Calculated properties

crystal  symmetry  case  method  remark  result  experiment
MnCoAsBr  P3m1  at 4 GPa  AM05  -  average DOS within approximately ±0.2 eV of the Fermi level 0.750 states/eV per atom; mean Fermi speed 2.252 10⁵ m/s; spin polarization near the Fermi level -21.77 %; max. atomic spin moment ms 2.869 μB  -
Ti2SSe3  P3m1, #156  -  PBE+D3(BJ)  doubtful  average DOS within approximately ±0.2 eV of the Fermi level 0.292 states/eV per atom  -
rock-salt ZrN  Fm-3m  -  r2SCAN  -  average DOS within approximately ±0.2 eV of the Fermi level 0.324 states/eV per atom; mean Fermi speed 10.47 10⁵ m/s; G_VRH 160.8 GPa; VRH Young's modulus 401.0 GPa; elastic constant C11 562.0 GPa; elastic constant C12 114.5 GPa  shear modulus 159 GPa (NaCl type), Young's modulus 510 GPa (fcc), C11 471 GPa (rock salt), C12 88 GPa (295 K, neutron scattering)
Nb  Im-3m, #229  -  WC  -  average DOS within approximately ±0.2 eV of the Fermi level 1.480 states/eV per atom; mean Fermi speed 5.764 10⁵ m/s  -